Computed values

Formula & Symmetry & Case & Method & Remark & Highest optical phonon frequency at Γ [cm⁻¹] & measured \\
\hline
Hg$_{2}$Mg$_{2}$S$_{3}$Se & P3m1, #156 & - & GGA-PBE & without LO-TO splitting & 345 & - \\
LuSc2N3 & Immm & +1.6% uniaxial strain along [001] & MACE-MPA-0 (machine-learned potential) & without LO-TO splitting & 537 & - \\
CoCu & Pmm2, #25 & - & PET-OMat-S (machine-learned potential) & without LO-TO splitting & 271 & - \\
Al$_{3}$As$_{4}$Ga & Amm2, #38 & uniaxial [100] strain of -3% & GGA-PBEsol & without LO-TO splitting & 385 & - \\
Mg2Cd2Se3Te & P3m1 & +3.6% biaxial strain in the (0001) plane & SevenNet-0+D3(BJ) (machine-learned potential) & without LO-TO splitting & 279 & - \\
TlInS2-III & P63/mmc & - & WC & without LO-TO splitting & 283 & - \\
CrKSSe & R3m, #160 & - & PET-OMat-S (machine-learned potential) & without LO-TO splitting & 294 & - \\
O$_{8}$Ti$_{2}$VW & Pm, #6 & - & PET-OMat-S (machine-learned potential) & without LO-TO splitting & 798 & - \\
PZT 50/50 & P4/mmm, #123 & pressurized to 5 GPa & GGA-PBE & without LO-TO splitting & 797 & - \\
InGaZnO4 & R3m & -1.2% biaxial strain in the (0001) plane & SevenNet-l3i5 (machine-learned potential) & without LO-TO splitting & 602 & - \\
Al$_{2}$AsGaP$_{2}$ & Imm2, #44 & strained +3% in shear between [001] and [100] & r²SCAN & without LO-TO splitting & 443 & - \\
AgTi & P4/nmm, #129 & - & DFT-LDA & without LO-TO splitting & 297 & - \\
O$_{7}$SeZn$_{4}$ & F$\bar{4}$3m, #216 & - & PET-MAD-S 1.6 (machine-learned potential) & without LO-TO splitting & 672 & - \\
HgTe & F-43m & - & DFT-LDA & without LO-TO splitting & 116 & HgTe (zinc blende, F-43m): highest zone-centre phonon = 116 cm⁻¹ (film, 1.5 K, resonant Raman scattering) \\
dhcp aluminum & - & - & PET-OMAD-S (machine-learned potential) & without LO-TO splitting & 315 & - \\
2H-tungsten diselenide & - & uniaxial [0001] strain of -2.4% & GFN1-xTB (tight binding) & without LO-TO splitting & 312 & unstrained WSe2 (P63/mmc): highest zone-centre phonon = 310 cm⁻¹ (resonant Raman scattering) \\
MgO$_{4}$Sn$_{3}$ & P4mm, #99 & - & MACE-MPA-0+D3(BJ) (machine-learned potential) & without LO-TO splitting & 613 & - \\
molybdenum disulfide & - & 2D slab, +4.5% equibiaxial in-plane strain & REBO (force field) & without LO-TO splitting & 487 & - \\
Cd$_{6}$S$_{2}$Se$_{3}$Te & P3m1, #156 & - & Stillinger-Weber (force field) & without LO-TO splitting & 361 & - \\
Ag$_{3}$Ir$_{3}$Sb$_{2}$ & P4mm, #99 & - & MACE-MPA-0 (machine-learned potential) & without LO-TO splitting & 152 & - \\
In2GaAlO6 & P-6m2 & +0.5% biaxial strain in the (0001) plane & GGA-PBE & without LO-TO splitting & 698 & - \\
MoS$_{2}$Se$_{2}$W & - & 2D slab, +1.5% equibiaxial in-plane strain & GGA-PBEsol & without LO-TO splitting & 404 & - \\
AlAu$_{3}$Th$_{2}$ & P$\bar{6}$m2, #187 & - & MACE-MPA-0 (machine-learned potential) & without LO-TO splitting & 223 & - \\
GaGeN$_{2}$ & P6$_{3}$/mmc, #194 & - & PET-OMat-S (machine-learned potential) & without LO-TO splitting & 795 & - \\